Simulation summary

4H-silicon carbide / r2SCAN / computed bandgap: 2.60 eV [expt.: band gap = 3.26 eV (4H polytype)]
V3Mn6Zn2Cd in Cmmm / AM05 (remark: doubtful) / computed bandgap: 0.00 eV